Calculated properties

colquiriite-type lithium strontium aluminum fluoride by r2SCAN+D3 -> bulk modulus 68 GPa
ilmenite ferrous titanate by MS2 -> spin moment of Fe 0.00 μB; vs measured: ordered moment = 4 μB (for Fe, approximate, neutron diffraction)
rock-salt zirconium monocarbide by vdW-DF-cx -> volume 12.8 Å³/atom; vs measured: volume = 12.98 Å³/atom (298 K, diffraction)
spinel ZnFe2O4 [Fd-3m], on the r2SCAN+U structure by PBEsol with its own U and V -> calculated band gap 2.26 eV; vs measured: band gap = 1.9 eV (spinel)
potassium hexaboride [#221] by PBE+D3 -> volume 10.5 Å³/atom
bcc barium metal by LAK -> bulk modulus 9 GPa; vs measured: bulk modulus = 10.3 GPa (300 K)
iron orthogermanate [#227] by BEEF-vdW -> lattice constant a 8.495 Å; vs measured: a = 8.411 Å (spinel, normal spinel)
MgAl2O4 spinel [Fd-3m] by DFT (r2SCAN) (remark: the highest of several) -> LO phonon at Γ 855 cm⁻¹
L12 ScPt3 by MACE-MPA-0 (a learned potential that was trained on PBE), at its own relaxed structure and not DFT's -> volume 16.2 Å³/atom; vs measured: volume = 15.50 Å³/atom (diffraction)
Cs2ZnSn3Se8 [#19], using the r2SCAN-rVV10 relaxed structure by hybrid DFT (HSE06) (remark: it relaxed far from the starting structure) -> calculated least direct gap 2.02 eV; vs measured: band gap = 2.12 eV (orthorhombic)
BeAlSiO4(OH) [P21/c] by r2SCAN+rVV10 -> cohesive energy 6.06 eV per atom
cubic iron germanide by BEEF-vdW -> net magnetic moment 0.57 μB/atom; vs measured: net moment = 0.5 μB/atom (on a bulk sample)
CuMnO2 [#12] by BEEF-vdW (remark: in its own antiferromagnetic order) -> net magnetic moment 0.00 μB/atom
Ba3NiTa2O9 [P-3m1] by B3LYP -> electronic permittivity 4.32
rock-salt potassium bromide [#225] by DFT (r2SCAN) -> formation energy -1.99 eV/atom; vs measured: formation enthalpy = -94.12 kcal/mol (NaCl type, 298 K)
GdRu2 [P63/mmc] by DFT (r2SCAN) -> volume 17.9 Å³/atom